Calculated properties

Formula; Space group; Method; Remark; Result; lab value
TiBiSb; Fmmm; r²SCAN; -; "Sb 5s orbital occupancy per atom 1.7; occupied Sb 5s band centre relative to EF -9.55 eV; Sb 5p orbital occupancy per atom 3.5; occupied Sb 5p band centre relative to EF -3.23 eV"; -
Nb2Au; P4/nmm; r²SCAN; -; "imaginary part of the interband dielectric function at 0.5 eV 48; imaginary part of the interband dielectric function at 0.75 eV 42; imaginary part of the interband dielectric function at 1 eV 34; imaginary part of the interband dielectric function at 1.25 eV 29; imaginary part of the interband dielectric function at 1.5 eV 27; imaginary part of the interband dielectric function at 2 eV 29"; -
La3Ga4Ge4; P2/m; r²SCAN; -; formation energy per atom -0.70 eV per atom; -
YTiSi; Pnma; r²SCAN; -; formation energy per atom -0.69 eV per atom; -
TiTa2Mo; P4/mmm; r²SCAN; -; "unscreened Drude plasma energy 5.27 eV; unscreened plasma energy (minimum over polarisation directions) 4.07 eV; lowest bulk plasmon energy 14.47 eV; quasi-static Q_LSPR (−ε1/ε2) at 633 nm 0.13; solar-weighted absorptance of an optically thick sample 37 %; fraction of daylight transmitted by a 10-nm-thick film 26 %"; -
CsScBr4; C2/c; r2SCAN + spin-orbit coupling; -; r2SCAN gap with SOC 3.26 eV; -
(NH4)3Al2(PO4)3; C2/c; r²SCAN; -; V/N 8.8 Å³/atom; volume = 8.77 Å³/atom (293 K, diffraction)
Y4Te3S4; C2/m; r2SCAN+rVV10; -; "44 component of the elastic stiffness tensor in Voigt notation 27.2 GPa; 55 component of the elastic stiffness tensor in Voigt notation 33.3 GPa; 66 component of the elastic stiffness tensor in Voigt notation 25.8 GPa; 15 component of the elastic stiffness tensor in Voigt notation -3.8 GPa; 25 component of the elastic stiffness tensor in Voigt notation 0.4 GPa; 35 component of the elastic stiffness tensor in Voigt notation -3.0 GPa"; -
Ba5SnI4; I4/m; r2SCAN+rVV10; -; "I 5p orbital occupancy per atom 5.7; occupied I 5p band centre relative to EF -5.55 eV"; -
Ba12Ga7O; R-3; r²SCAN; -; "μ_0M_s 0.014 T; spin polarization at EF 31 %"; -
RbNa2MoO4; I-42m; r2SCAN+U; -; "Na quadrupolar coupling constant CQ (absolute value) 5.52 MHz; highest zero-field quadrupole resonance frequency of the Na nuclei 2.76 MHz; principal component of the electric field gradient at the molybdenum site 11.7 ×10²¹ V/m²; EFG asymmetry parameter η at the Mo site 0.00; Mo quadrupolar coupling constant CQ (absolute value) 6.22 MHz; highest zero-field quadrupole resonance frequency of the Mo nuclei 1.87 MHz"; -
K2LiOCl; P4/mmm; r2SCAN shifted to the HSE06 gap; -; "ordinary refractive index at 589 nm 1.65; real part of the refractive index for E ∥ c at 589 nm 1.61"; -
Ba13Mg2; P-1; r²SCAN; -; "volume scaling exponent of the magnetic moment 0.20; modulus of hydrostatic compression 8.8 GPa"; -
La6PdTe2; P-62m; r2SCAN+rVV10; -; density of states at the Fermi level 0.81 per eV per atom; -
Sr2Pd6Si; R-3m; r²SCAN; -; V/N 18.6 Å³/atom; -
BaCoAgP; P4/nmm; r²SCAN; metallic, and in good metals electrons carry most of the heat; "B/G 2.32; longitudinal sound velocity 3.75 km/s; sound velocity vT (shear mode) 1.96 km/s; Debye-averaged speed of sound 2.20 km/s; θD 234 K; minimum phonon thermal conductivity 0.55 W m⁻¹ K⁻¹"; -
BaPt3As; Cmcm; r²SCAN; -; "dip position in the reflection spectrum 610 nm; reflectance at the local minimum of the reflection spectrum 46 %"; -
La4Ag2In5; P2/m; r²SCAN; -; "principal component of the electric field gradient at the silver site 9.85 ×10²¹ V/m²; EFG asymmetry parameter η at the Ag site 0.23"; -
Zr5MoZn4; P4/mmm; r²SCAN; -; "average Bader volume per Zr atom 16.5 Å3; average Bader volume per Mo atom 22.6 Å3; average Bader volume per Zn atom 20.0 Å3"; -
La4AsNSe2; P2/m; r2SCAN+rVV10; -; "dip position in the reflection spectrum 680 nm; reflectance at the local minimum of the reflection spectrum 10 %"; -
Ni3As2Se2; C2/m; r²SCAN; -; "unscreened Drude plasma energy 4.29 eV; unscreened plasma energy (minimum over polarisation directions) 3.26 eV; lowest bulk plasmon energy 20.53 eV; quasi-static Q_LSPR (−ε1/ε2) at 633 nm 0.37; solar-weighted absorptance of an optically thick sample 36 %; fraction of daylight transmitted by a 10-nm-thick film 24 %"; -
Cu2Al5; C2/c; r²SCAN; -; "optical reflectivity R at 450 nm 79 %; optical reflectivity R at 550 nm 75 %; optical reflectivity R at 633 nm 75 %; optical reflectivity R at 650 nm 75 %"; -
SrPd2AsP; I4mm; r²SCAN; -; formation energy per atom -0.86 eV per atom; -
La2Au7Al12; P-3; r²SCAN; -; "unscreened Drude plasma energy 4.02 eV; unscreened plasma energy (minimum over polarisation directions) 3.47 eV; lowest bulk plasmon energy 14.32 eV; quasi-static Q_LSPR (−ε1/ε2) at 633 nm 0.10; solar-weighted absorptance of an optically thick sample 38 %; fraction of daylight transmitted by a 10-nm-thick film 18 %"; -
Ti6AlP2; P-62m; r²SCAN; -; "dip position in the reflection spectrum 520 nm; reflectance at the local minimum of the reflection spectrum 42 %"; -
TlAuPSe2S; C2/m; r2SCAN+rVV10; -; "energy above the hull (EAH) 3 meV atom⁻¹; atomisation energy per atom 3.32 eV per atom; theoretical density 6.80 g/cm3; spin-orbit-corrected formation energy per atom -0.251 eV per atom"; -
Ag5S; Cmmm; r²SCAN; -; ⟨ε2^inter⟩ (800–2500 nm) 12; -
Tl2CuUBr8; P2/m; r2SCAN+U; -; "energy above the hull (EAH) 95 meV atom⁻¹; theoretical density 5.00 g/cm3"; -
CuTe3; R-3m; r2SCAN+rVV10; -; "imaginary part of the interband dielectric function at 0.5 eV 112; imaginary part of the interband dielectric function at 0.75 eV 111; imaginary part of the interband dielectric function at 1 eV 85; imaginary part of the interband dielectric function at 1.25 eV 45; imaginary part of the interband dielectric function at 1.5 eV 35; imaginary part of the interband dielectric function at 2 eV 12"; -
Y2Ga3Si2; C2/m; r²SCAN; -; "yttrium 4d density of states at the Fermi energy per eV per yttrium atom 0.38; gallium 4s density of states at the Fermi energy per eV per gallium atom 0.049; gallium 4p density of states at the Fermi energy per eV per gallium atom 0.15; silicon 3p density of states at the Fermi energy per eV per silicon atom 0.14"; -
AgBiCo2F8; Cmmm; HSE; -; "calculated lowest direct bandgap 4.04 eV; calculated band gap with SOC 3.55 eV"; -
trirutile CrTa2O6; P42/mnm; r2SCAN+U; -; "avg. Bader charge (Cr) 1.77 e; avg. Bader charge (Ta) 2.94 e; avg. Bader charge (O) -1.28 e"; -